SevenNet-l3i5+D3(BJ) (machine-learned potential) gives H4NI in P4/nmm a volume of 12.9 A^3/atom. hybrid DFT (HSE06) predicts that Na2SnCl5F in Cm has a volume of 24.3 A^3/atom. hybrid DFT (HSE06) predicts that BaTiSe3 in P4mm has a volume of 25.9 A^3/atom. In the lab, unstrained Ge (P43212) shows a volume of 20.45 Å³/atom (diffraction). Tersoff (force field) predicts that Ge-III (+3% biaxial strain in the (001) plane) has a volume of 22.4 A^3/atom. DFT-PBEsol gives monoclinic MgZn₃S₂Te₂ in C2 (-1.6% uniaxial strain along [100]) a volume of 24.1 A^3/atom. DFT-PBEsol predicts that FrKF2 in R-3m has a volume of 23.3 A^3/atom. Experiment gives unstrained MgGeO3 (R-3) a volume of 9.67 Å³/atom (diffraction). mBEEF predicts that MgGeO₃ ilmenite (-1% uniaxial strain along [0001]) (remark: doubtful: the differences between the cells may be largely numerical noise or rounding) has a volume of 9.6 A^3/atom. r2SCAN+SOC predicts that In3PAs2 in Cmc21 has a volume of 27.5 A^3/atom. DFT-PBEsol gives orthorhombic titanium tungsten niobium carbide TiW₂NbC₄ in Pmm2 a volume of 10.3 A^3/atom. MACE-MPA-0 (machine-learned potential) gives Y4In2O in I4/mmm a volume of 25.2 A^3/atom. DFT-PBEsol predicts that orthorhombic B₄P₂AsSb in Pmm2 has a volume of 13.5 A^3/atom. BEEF-vdW gives orthorhombic Pb₃SeTe₂ in Immm a volume of 34.7 A^3/atom. DFT-PBEsol gives trigonal intermetallic Cd₄Bi in P-3m1 a volume of 23.7 A^3/atom. DFT-PBEsol gives cubic intermetallic TiFeNiAl in F-43m (+4.5% biaxial strain in the (001) plane) a volume of 12.7 A^3/atom. DFT (r2SCAN) gives BaCaOTe in P63mc a volume of 31.0 A^3/atom. hybrid DFT (HSE06) predicts that orthorhombic yttrium molybdenum nitride YMoN₃ in Cmcm has a volume of 13.4 A^3/atom. GFN1-xTB (tight binding) gives trigonal TiPt₂S₂Se₄ in P3m1 (remark: doubtful: it relaxed to a cell whose proportions differ from the given one's by over 8%) a volume of 17.9 A^3/atom. PET-OMat-S+D3(BJ) (machine-learned potential) gives tetragonal indium gallium aluminum phosphide InGa₂AlP₄ in I-4 a volume of 21.4 A^3/atom. DFT (r2SCAN) gives tetragonal intermetallic Sc₆CuAuIn₄ in I4/mmm a volume of 21.0 A^3/atom. PET-OMAD-S (machine-learned potential) gives cubic intermetallic CaAg₅ in F-43m a volume of 19.2 A^3/atom. DFT (r2SCAN) predicts that NaAg2AlF6 in R-3 has a volume of 12.4 A^3/atom. DFT-PBEsol gives hexagonal KErPo₂ in P6₃/mmc a volume of 37.0 A^3/atom. DFT (r2SCAN) predicts that monoclinic intermetallic Nb₂Pd in C2/m has a volume of 16.8 A^3/atom. PET-MAD-S 1.6 (machine-learned potential) gives MgCd2Zn2S5 in R3m a volume of 22.4 A^3/atom.